Crystal	Symmetry	System	lab value	Functional	Calculated direct gap E_g,dir [eV]
HfGeTi2O8	Pmm2	-	-	r2SCAN+rVV10	2.814
alpha-silicon nitride	-	-	optical gap 5.6 eV (powder, diffuse reflectance edge)	PBE+D3(BJ)	4.652
Ruddlesden–Popper Na2La2Ti3O10	-	-	band gap 3.5 eV (powder)	DFT-HSE06	3.762
Ga2AlN3	P63mc	-	Ga2AlN3 (alloy, P63mc): band gap 4.09 eV (film, photoluminescence peak)	DFT-PBE	2.324
Cu2InAlO4	P-3m1	-	-	DFT-PBEsol	1.326
Al3PAsSb	P3m1	at 4 GPa	-	GW (G0W0 from PBE)	1.333
Pb3Sn2Se2Te3	I4mm	-	-	DFT-HSE06	0.462
MgGa2GeN4	I-4	+1.5% biaxial strain parallel to (001)	-	DFT-PBE	1.931
low quartz (silicon dioxide)	-	-	SiO2 (P42/mnm): optical gap 8.75 eV (single crystal, 290 K, optical absorption threshold)	HSE06@PBE	8.094
TlYS2	R-3m	on the lattice of TlBiS2	-	PBE0@PBE	3.722
ScGaO3	R3c	-3% uniaxial strain along [0001]	-	GLLB-SC	6.497
InB5N6	Amm2	-	-	DFT (LDA)	0.823